Calculated properties

rVV10 run on β-indium monoselenide, uniaxial strain ε = +2% along [1-100] (remark: without LO-TO splitting) finished: highest Γ-point phonon frequency = 209 1/cm; vs observed: unstrained InSe (P63/mmc): highest zone-centre phonon 227 cm⁻¹ (micro-Raman at room temperature)
DD-PBE0 run on SrCaNCl (P6_3mc) finished: calculated E_g (direct) = 3.932 eV
HSE06 hybrid DFT run on CaScAu2Ga2 (P-3m1), at 4 GPa finished: volume per atom = 19.4 Å³ per atom
LDA (VWN) run on NbCu4 (I4/m) finished: electronic DOS in a window of about ±0.2 eV centered on the Fermi energy = 0.659 states/eV per atom